First-principles data

When Pt is calculated with DFT (PBE), the average volume per atom is 16 Å^3/atom. Measurements on it find a volume of 15.09 Å³/atom (diffraction).

When the strontium magnesium sulfide SrMgS2 (space group No. 123) is calculated with DFT (r2SCAN), the CBM effective mass is 0.23 mₑ.

When fluorite-type CoSi2 (P = 15 GPa) is calculated with DFT-LDA, the density of states within about 0.2 eV of the Fermi energy is 0.308 states/eV per atom and the mean Fermi velocity ⟨v_F⟩ is 7.975 10⁵ m/s.

When Co2NiCu (space group R3m) (+2.4% biaxial strain in the (10-10) plane) is calculated with AM05, the density of states within about 0.2 eV of the Fermi energy is 0.925 states/eV per atom, the mean Fermi velocity ⟨v_F⟩ is 3.132 10⁵ m/s, the spin polarization near the Fermi level is -60.84 % and the largest single-site spin moment (m_max) is 1.599 μB.

We ran PBE0 on Mg2SSe (space group P-4m2) (-1.6% uniaxial strain along [001]) and found that its calculated VBM–CBM gap is 4.5 eV.

We ran DFT (r2SCAN) on TaVN2 (space group Pmm2) and found that its average volume per atom is 10 Å^3/atom.

When Ti2TaC2Si (space group No. 156) is calculated with DFT-LDA (remark: doubtful: the average over energy may be far from the value at the Fermi level itself, and can even change the other way), the density of states within about 0.4 eV of the Fermi energy is 0.338 states/eV per atom.

When CdZnO2 (space group Pmc21) (+1.5% biaxial strain in the (010) plane) is calculated with PBE+D3(BJ), the lowest zone-center optical phonon frequency (negative if imaginary) is 53.97 1/cm.

We ran PET-OMat-S (machine-learned potential) on MnCaSSe (space group No. 160) (remark: not the ground state) and found that its formation energy per atom is -1.2 eV per atom.

We ran DFT (PBEsol) on NbTaTl2S5O (space group No. 47) (P = 3 GPa) and found that its average volume per atom is 20 Å^3/atom.

We ran DFT (PBEsol) on Sc3InAl3N7 (space group I4mm) (+6.75% shear strain between [110] and [001]) (remark: doubtful: the gap is so narrow that the bands may be inverted) and found that its directional harmonic mean hole mass ⟨1/m_h*⟩⁻¹ is 0.527 mₑ.

When intermetallic BaLu2Hf (space group No. 187) is calculated with DFT (PBEsol), the average volume per atom is 30 Å^3/atom.

When the beryllium mercury sulfide BeHgS2 (space group No. 123) is calculated with PET-MAD-S 1.6 (machine-learned potential), the formation energy per atom is -0.1 eV per atom.

When TiGeO4 (space group No. 47) (lattice parameters set to SnGeO4 values) is calculated with DFT (PBEsol), the calculated minimum vertical band gap is 0.561 eV.

We ran HSE06@PBE on AlB5N4P2 (space group No. 38) and found that its calculated VBM–CBM gap is 1.3 eV.

When WSSe (space group P-3m1) is calculated with SCAN (remark: doubtful: it includes the strain energy of another functional's geometry), the energy relative to the ordered P-6m2 structure is -2.006 meV/atom.